| Crystal | Symmetry | System | Method | Result | expt. |
|---|---|---|---|---|---|
| Ca2YSe | P4/nmm | compare: mixture | DFT (PBEsol) | GGA-PBEsol atomic volume 32.64 A^3/atom; formation energy calculated with the PBEsol functional -0.916 eV atom⁻¹ | - |
| Be2B6O11 | P-1 | compare: mixture | DFT (PBEsol) | GGA-PBEsol atomic volume 7.13 A^3/atom; formation energy calculated with the PBEsol functional -2.536 eV atom⁻¹ | - |
| YPt7Al4 | I4/mmm, No. 139 | compare: mixture | DFT (PBEsol) | GGA-PBEsol atomic volume 15.13 A^3/atom; formation energy calculated with the PBEsol functional -1.019 eV atom⁻¹ | - |
| SiO2 | I-42d | compare: structure | DFT (PBEsol) | GGA-PBEsol atomic volume 18.57 A^3/atom; formation energy calculated with the PBEsol functional -2.537 eV atom⁻¹ | SiO2 (P3221): volume = 12.56 Å³/atom (298 K, diffraction); SiO2 (phase not stated): formation enthalpy = -910.7 kJ/mol, or -3.146 eV/atom (298 K) |
| BeAl2O4 (beryllium aluminate) | Fd-3m, No. 227 | compare: structure | DFT (PBEsol) | GGA-PBEsol atomic volume 8.17 A^3/atom; formation energy calculated with the PBEsol functional -2.980 eV atom⁻¹ | BeAl2O4 (Pnma): volume = 8.14 Å³/atom (diffraction); BeAl2O4 (chrysoberyl, Pnma): formation enthalpy = -2300.8 kJ/mol (298 K) |
| CaBe2P2 | P-3m1, No. 164 | compare: elements | DFT (PBEsol) | GGA-PBEsol atomic volume 15.60 A^3/atom; formation energy calculated with the PBEsol functional -0.765 eV atom⁻¹ | - |
| ThGaSi | I41md | compare: mixture | DFT (PBEsol) | GGA-PBEsol atomic volume 20.81 A^3/atom; formation energy calculated with the PBEsol functional -0.638 eV atom⁻¹ | - |
| orthorhombic CoTe2 | Pnnm | compare: elements | DFT (PBEsol) | GGA-PBEsol atomic volume 20.95 A^3/atom; formation energy calculated with the PBEsol functional -0.230 eV atom⁻¹; highest PBEsol on-site magnetic moment 0.19 μB | volume = 21.60 Å³/atom (diffraction), formation enthalpy = -19.5 kcal/mol (measured at 603-723 K, corrected to 298 K with estimated heat capacity change, emf cell) |